formula; space group; case; observed; functional; remark; result
Sc2TaNbN4; P3m1; +2.4% biaxial strain in (11-20), no Poisson relaxation; -; PBE; -; "average DOS within approximately ±0.4 eV of the Fermi level 0.141 states/eV per atom; mean in-plane stress σ∥ (positive = tensile) 13.69 GPa"
BaSrTi2O6; P4/mmm; -; -; PBE; doubtful; harmonic mean of the directional hole effective masses 1.213 m₀
half-Heusler TiPtGe; -; +0.8% (001) biaxial strain; -; GLLB-SC; -; computed lowest direct bandgap 2.293 eV
Ca7NiPt2O12; R32; -; -; PBE+U; -; maximum atom-resolved spin moment 1.770 Bohr magnetons
SrTiO2Se; Pmm2; -; -; HSE06; -; computed lowest direct bandgap 2.268 eV
Ta3VO10; Pm; at a pressure of 2.5 GPa; -; HSE06; -; computed lowest direct bandgap 3.119 eV
PbZrO3 (lead zirconium oxide); Amm2; -; "a = 4.134, b = 5.89, c = 5.897 Å (diffraction, on the paper's own axes); PbZrO3 (Pbam): density = 8.3 g/cm³"; PBEsol; -; "lattice constant a 4.115 Å; b lattice parameter 5.862 Å; c-axis lattice parameter 5.995 Å; mass density 7.955 g cm⁻³; ⟨dNN⟩ 2.094 Å"
MgHfO3 (magnesium hafnate); R3m; using the MgTiO3 cell parameters; -; r2SCAN; -; computed electronic band gap 2.4 eV
TaNb3AsP3; Pmm2; +1.5% axial strain along [100] at fixed cross-section; -; MACE-MPA-0 (machine-learned potential); -; "strain energy Es 3.858 meV atom⁻¹; uniaxial stress (+ tensile, − compressive) 5.018 GPa"
Sn2GeTe3; P-3m1; +2% biaxial strain in the (11-20) plane; -; PBEsol; doubtful; strain energy Es 6.549 meV atom⁻¹
SnSSe; P63mc; +0.75% (0001) biaxial strain; -; PBE+D3(BJ); -; lattice strain Δd/d0 of the (0001) planes -0.595 %
GaCrO3; R3c; -; -; PBE; -; E_form -1.9 eV per atom
CrNbN2; P-6m2; spins alternating (10-11) planes; -; PBE; -; magnetization M 0.0 μB per atom
NaAg2PS4; P-421m; -; -; r2SCAN; doubtful; harmonic mean of the directional hole effective masses 1.260 m₀
SnGeN2; I-42d; at a pressure of 8 GPa; -; PBEsol; -; average DOS within approximately ±0.2 eV of the Fermi level 0.024 states/eV per atom
HfZrMo2N4; C2; -; -; PBE; doubtful: it includes the strain energy of another functional's geometry; E − E(Pmm2 order, 46% unlike pairs) -130.7 meV atom⁻¹
Hf2Ti2AlN3; P-3m1; -0.75% (0001) biaxial strain; -; PET-MAD-S 1.6 (machine-learned potential); -; atomic volume 12 Å3/atom
LaNi2SnGe; I4mm; -; -; PET-OMat-S (machine-learned potential); -; E_form -0.6 eV per atom
SnGeSe4; I-4; -0.75% (001) biaxial strain; -; PBE; -; electron effective mass 0.27 m₀
MnPtNi6; P4/mmm; using the MnFeNi6 cell parameters; -; PBE; -; magnetization M 0.8 μB per atom
Nb3W3C5; Cm; -; -; r2SCAN; -; average DOS within approximately ±0.4 eV of the Fermi level 0.391 states/eV per atom
Nb2O5 (niobia); Pbam; -; Nb2O5 (phase not stated): density = 4.5 g/cm³; r2SCAN; -; "mass density 3.679 g cm⁻³; ⟨dNN⟩ 1.848 Å; lattice constant a 5.508 Å; b lattice parameter 12.29 Å; c-axis lattice parameter 3.543 Å; minimum nearest-neighbour distance for Nb 1.794 Å"
Mg2La; Cmcm; -; -; PBE; -; E_form 0.0 eV per atom
MgCd3S2Se2; Amm2; -1.2% (010) biaxial strain; -; HSE06; -; computed lowest direct bandgap 2.225 eV
Cd5S2Se2Te; I-4m2; -4.5% axial strain along [001] at fixed cross-section; -; Stillinger-Weber (force field); without LO-TO splitting; top zone-centre optical mode 389 cm⁻¹
CdZnSe2; Pmc21; using the CdZnS2 cell parameters; -; Stillinger-Weber (force field); without LO-TO splitting; top zone-centre optical mode 358 cm⁻¹
Pb2HfTiO6; P4mm; -; -; PBE; doubtful; electron effective mass 0.88 m₀
Nb2CN; P4/mmm; -; -; optB88-vdW; -; computed electronic band gap 0.0 eV
Ru4GeSi; P-6m2; -; -; PBEsol; -; atomic volume 13 Å3/atom
In3PSb2; Fmmm; -; -; PBE; doubtful: the cell's symmetry or starting geometry may have kept it from a lower structure; atomic volume 27 Å3/atom
KBiSn2O6; Fm-3m; -; -; MACE-MPA-0 (machine-learned potential); without LO-TO splitting; top zone-centre optical mode 820 cm⁻¹
In2B3N5; C2; -; -; LDA; doubtful: it relaxed to a cell whose proportions differ from the given one's by over 8%; atomic volume 9 Å3/atom